Crystal	Symmetry	System	Functional	Remark	Result	experiment
ordered Sn0.25Ge0.75 (1 1 0)	Pmm2	7.1 Å slab, dangling bonds saturated with H	PBEsol	-	conduction band minimum below the vacuum level 3.5 eV	-
Sr2SeBr2	R-3m	-	LDA (VWN)	-	calculated bandgap energy 3.3 eV	-
Zn3Mg2S3Te2 (11-20)	R3m	film 8.2 angstroms in thickness	HSEsol	-	calculated bandgap energy 3.0 eV	-
vanadium sulfide (V5S4)	I4/m	substitutional Ru impurity at the vanadium site (Ru_V) (7-fold site), 10% Ru-doped	PBEsol	-	electronic density of states near the Fermi level (within about 0.4 eV) 0.632 states/eV per atom	-
HfAuAl	P-6m2	-	r2SCAN-L	-	E_form -0.5 eV/atom	-
Pb3S2Br2	-	(001)-oriented film, ~8 Å thick, indexed on the ordered crystal's axes, outermost Br replaced by Cl	MS-B86bl	-	conduction band minimum below the vacuum level 3.4 eV	-
manganese phosphide (Mn7P4)	P-6m2	neutral interstitial C (C_i), simulation box of 33 atoms	LDA	-	electronic density of states near the Fermi level (within about 0.4 eV) 0.751 states/eV per atom; spin polarization around the Fermi energy -7.23 %; total spin magnetic moment of the cell 37.39 μB; largest atomic spin magnetic moment 3.639 μB	-
thallium bismuth telluride (Tl5BiTe4)	C2/m	(0 1 0) facet, film 9.0 angstroms in thickness	r²SCAN	-	conduction band minimum below the vacuum level 3.5 eV	-
SrNi2Ge	P63/mmc	neutral Sr interstitial, 32-atom cell	OFR2	-	electronic density of states near the Fermi level (within about 0.4 eV) 0.647 states/eV per atom	-
rubidium manganese fluoride (Rb2MnF5)	P4/mmm	-	PBEsol+U	-	calculated occupied-unoccupied gap 2.444 eV	-
KO3Br (11-20)	R3m	film 5.9 angstroms in thickness	PBEsol	-	conduction band minimum below the vacuum level 2.3 eV	-
Fe2Pd3Au	P4/mmm	(110) surface, 5.8 Å film	r²SCAN	-	electron work function 4.8 eV	-
Y6As5Bi (0 1 0)	C2/m	film 18.6 angstroms in thickness	r2SCAN+SOC	-	electron work function 3.7 eV	-
manganese iridium oxide (Mn2IrO4)	Cmmm	-	rSCAN	-	net spin moment 1.3 Bohr magnetons per atom	-
strontium indium sulfide (SrIn2S4)	I422	-	HSE06	-	average volume per atom 26 A^3/atom	SrIn2S4 (Fddd): volume 25.66 Å³/atom (diffraction)
MoVS3Se	-	I substituting for S (site 2 of 3) in a sheet, 8.33% I	HSE06	doubtful	electron work function 6.1 eV	-
Li2TlMnBr6	P-1	(100) surface, 5.2 Å film	PBEsol+DMFT	-	largest lasting magnetic moment of any d shell in the paramagnetic regime 4.200 μB; max. instantaneous d moment 4.285 μB	-
lanthanum iodide (LaI3)	Cmcm	2D form, thickness 1 layer	r2SCAN+D3(BJ)	-	conduction band minimum below the vacuum level 3.8 eV	-
Ti5CN4	I4/mmm	neutral C vacancy (V_C), 50-atom supercell, referenced to the pure elements	r2SCAN+rVV10	-	defect formation enthalpy ΔH_f 1.2 eV	-
Heusler FeCo2Ge	Fm-3m	Sn substituting for Ge, 1 in 8	PBEsol	-	electronic density of states near the Fermi level (within about 0.4 eV) 1.107 states/eV per atom; spin polarization around the Fermi energy -65.60 %; total spin magnetic moment of the cell 43.35 μB; largest atomic spin magnetic moment 2.819 μB	-
RbICl	P-1	substitutional Na impurity at the Rb site (Na_Rb), 1/10 substitution	MACE-MPA-0 (machine-learned potential)	-	substitutional energy 0.7 eV	-
HgCd4S3Te2	Cm	neutral antisite Hg on the Te sublattice (Hg_Te) (next to 2 Cd and 2 Hg), 30-atom supercell, referenced to the pure elements	PET-OMat-S (machine-learned potential)	-	defect formation enthalpy ΔH_f 1.6 eV	-
hafnium titanium vanadium nitride (HfTi2V2N5)	I4/mmm	(1 1 0) facet, film 8.5 angstroms in thickness	optPBE-vdW	-	electron work function 3.2 eV	-
magnesium iridium oxide (MgIrO4)	P21/c	-	r²SCAN	-	minimum distance between any two atoms 1.886 Å	-